[HSEsol] BeHg2Se5Zn2 [I-4m2, No. 119]: volume per atom = 23.3 Å^3/atom
[r2SCAN+SOC] Ir2Rh [Immm, No. 71]: volume per atom = 14.0 Å^3/atom
[DFT (PBEsol)] beta-cristobalite SiO2 [I-42d]: volume per atom = 15.1 Å^3/atom [measured: SiO2 (P3121): volume 12.58 Å³/atom (diffraction)]
[MS-PBEl] GeRh2Zn [P4/mmm, No. 123]: volume per atom = 13.6 Å^3/atom
[hybrid DFT (HSE06)] wurtzite-derived orthorhombic zinc tin nitride [Pna21, No. 33]: volume per atom = 13.5 Å^3/atom
[DFT (PBEsol)] Cu3InSb [P-6m2]: volume per atom = 17.0 Å^3/atom
[DFT (PBEsol)] Si4TaTi [F222, No. 22]: volume per atom = 14.0 Å^3/atom
[DFT (PBEsol)] PSc3Te2 [I4/mmm, No. 139]: volume per atom = 22.4 Å^3/atom
[DFT (r2SCAN)] Ge5Pt4Si3 [P-43m, No. 215]: volume per atom = 17.3 Å^3/atom
[DFT (PBEsol)] zinc(II) sulfide [P63mc, No. 186], uniaxially strained by -0.5% along [1-100]: volume per atom = 19.2 Å^3/atom [measured: unstrained ZnS (16-layer polytype, P63mc): volume 19.78 Å³/atom (diffraction)]
[DFT (LDA)] PdAu3N [Pm-3m]: volume per atom = 14.8 Å^3/atom
[DFT (PBEsol)] Al2BGaP4 [R3m, No. 160], +1.2% isotropic strain within the (0001) plane: volume per atom = 18.5 Å^3/atom